| compound | symmetry | case | theory | remark | result | experimental value |
|---|---|---|---|---|---|---|
| SrCa3Pt4Ga2 | C2 | - | r2SCAN+SOC | - | electronic DOS in a window of about ±0.4 eV centered on the Fermi energy 0.399 states/eV per atom; energy relative to the composition-weighted average of Ca2Pt2Ga and Sr2Pt2Ga in their Immm forms 8.731 meV per atom | - |
| CuAlSeS | Cm | - | r2SCAN | - | electronic DOS in a window of about ±0.4 eV centered on the Fermi energy 0.097 states/eV per atom; highest Gamma-point phonon wavenumber of the calculated cell 502.6 cm-1; energy relative to the composition-weighted average of CuAlSe2 and CuAlS2 in their P3m1 forms 14.72 meV per atom | - |
| F6 Mn1 V1 | R-3 | - | r2SCAN | - | V/N 12.5 Å³ per atom | - |
| Y4CuZn2Al | R-3m | - | PBEsol | - | electrical resistivity at 300 K 85.0 μΩ cm | - |
| Co1 Ir1 Ta10 | C2/m | - | HSE06 | - | formation energy per atom -0.20 eV/atom | - |
| Al2 As3 Ga1 | I-4m2 | +1.2% biaxial strain in the (110) plane | PBEsol | without LO-TO splitting | maximum zone-center phonon frequency (no LO-TO splitting) 380 cm-1 | - |
| Au1 La1 Si1 | I-4m2 | - | vdW-DF2 | - | V/N 25.6 Å³ per atom | - |
| double perovskite strontium aluminum tantalate | Fm-3m | +3% biaxial strain in the (110) plane | PBEsol | - | ε(0) 36.7 | unstrained Sr2AlTaO6 (Fm-3m): static permittivity 12 |
| Si2 Sn1 | I4_1/amd | -0.75% biaxial strain in the (001) plane | r2SCAN | - | V/N 24.4 Å³ per atom | - |
| Lu2YAlO6 | R-3 | - | LDA | - | V/N 11.8 Å³ per atom | - |
| WCu5Al4 | P4/mmm | - | PBEsol | - | computed bandgap 0.00 eV | - |
| Fe6 Ge1 Tl1 | P4/mmm | - | MACE-MPA-0 (machine-learned potential) | - | lowest ω_opt(Γ) (< 0 if imaginary) 76.06 cm-1 | - |
| CdHg5S2Te4 | P3m1 | - | PBEsol | - | V/N 31.2 Å³ per atom | - |
| S2 Sc2 Se2 Sn1 | Cm | - | HSE06 | - | CBM effective mass 0.39 m₀ | - |
| V2AlC (vanadium aluminum carbide) | R-3m | - | PET-OMAD-S (machine-learned potential) | - | shear modulus (VRH average) 74.14 GPa; Hill-averaged Young's modulus 192.9 GPa; second-order elastic constant C11 284.0 GPa; second-order elastic constant C12 93.13 GPa; second-order elastic constant C13 94.58 GPa; second-order elastic constant C33 325.1 GPa | V2AlC (211 MAX phase, P63/mmc): Young's modulus 283 GPa; V2AlC (P63/mmc): shear modulus 116 GPa (polycrystal, ultrasonic speeds of sound) |
| O6 Ti2 Zr1 | Cm | at 2.5 GPa | r2SCAN | - | computed bandgap 3.46 eV | - |
| C3 Nb1 Si1 W1 | P3m1 | +0.8% biaxial strain in the (10-10) plane | HSE06 | - | electronic DOS in a window of about ±0.2 eV centered on the Fermi energy 0.286 states/eV per atom; total energy per atom referenced to zero strain 2.431 meV per atom; mean in-plane normal stress in the tension-positive convention 3.873 GPa | - |
| Nb1 S2 Se2 Sn1 | P-6m2 | - | BEEF-vdW | without LO-TO splitting | maximum zone-center phonon frequency (no LO-TO splitting) 351 cm-1 | - |
| Ba3 In1 O1 | Pm-3m | - | LDA | - | V/N 30.8 Å³ per atom | - |
| AuInS2 | P-4m2 | - | SOGGA | - | lowest ω_opt(Γ) (< 0 if imaginary) -32.80 cm-1 | - |
| CuGa3P2Te2 | P-4m2 | - | PET-OMat-S+D3(BJ) (machine-learned potential) | without LO-TO splitting | maximum zone-center phonon frequency (no LO-TO splitting) 343 cm-1 | - |
| Ba2 O3 Zn1 | Pnma | - | GW (G0W0@r2SCAN) | - | computed lowest direct band-gap energy E_dir 4.135 eV | - |
| anhydrite (calcium sulfate) | - | -1.6% uniaxial strain along [100] | LC-ωPBE | - | computed lowest direct band-gap energy E_dir 14.44 eV | - |
| ZrGeO4 (zirconium germanate) | Cmmm | - | mBEEF | - | formation energy per atom -2.70 eV/atom | - |
| H2 In1 N1 | R3m | - | PBEsol on HSE06 bands + spin-orbit coupling | - | electron mobility parallel to c at 300 K 121.9 cm2/V·s | - |
| Mo1 N3 Y1 | Ama2 | +0.75% biaxial strain in the (010) plane | r2SCAN | - | distance from nitrogen to the furthest atom in its first coordination sphere 2.132 angstrom; (010) out-of-plane strain -0.729 % | - |
| Au2 Mg1 O4 Si1 | C2/m | - | r2SCAN | - | V/N 11.3 Å³ per atom | - |
| Hf1 Nb1 Ta1 | I4mm | - | HSE06 | - | electronic DOS in a window of about ±0.2 eV centered on the Fermi energy 0.951 states/eV per atom; average Fermi velocity 4.569 10⁵ m/s; shear modulus (VRH average) 55.03 GPa; Hill-averaged Young's modulus 146.1 GPa; second-order elastic constant C11 218.8 GPa; second-order elastic constant C12 86.58 GPa | - |
| SrMg2S3 | P-3m1 | - | PBEsol+D3(BJ) | - | CBM effective mass 0.44 m₀ | - |
| Pt1 Ru1 Zn1 Zr1 | F-43m | - | HSE06 | without LO-TO splitting | maximum zone-center phonon frequency (no LO-TO splitting) 215 cm-1 | - |
| Mg2CdHgSe4 | Pm | on the lattice of Mg2CdHgTe4 | HSE06 | - | lowest ω_opt(Γ) (< 0 if imaginary) 34.42 cm-1 | - |
| Al2 As1 Ga2 N3 | Cmm2 | on the lattice of Ga2Al2N3P | r2SCAN | doubtful: the gap is so narrow that the bands may be crossed or inverted | computed lowest direct band-gap energy E_dir 0.113 eV | - |